{"formula": "CuBS2", "sg": "I-42d", "xc": "QSGW", "least direct gap by QSGW [eV]": 3.14, "lab value": "band gap = 3.61 eV (powder, UV-Vis diffuse reflectance)"}
{"formula": "Al₂GeTe", "sg": "I4̄2d", "xc": "QSGW", "least direct gap by QSGW [eV]": 2.10}
{"formula": "K₂Pt₃SnSe₆", "sg": "P3̄m1", "xc": "QSGW", "least direct gap by QSGW [eV]": 2.69}
{"formula": "wurtzite InSb", "xc": "QSGW", "least direct gap by QSGW [eV]": 0.43, "lab value": "InSb (sphalerite, F-43m): band gap = 0.18 eV (at Γ)"}
{"formula": "Al4SnBi2Te", "sg": "I-42m", "xc": "QSGW", "least direct gap by QSGW [eV]": 1.37}
{"formula": "NaLi₂Sb", "sg": "Fm3̄m", "xc": "QSGW", "least direct gap by QSGW [eV]": 3.17}
{"formula": "Ga2SnTe", "sg": "I-42d", "xc": "QSGW", "least direct gap by QSGW [eV]": 0.82}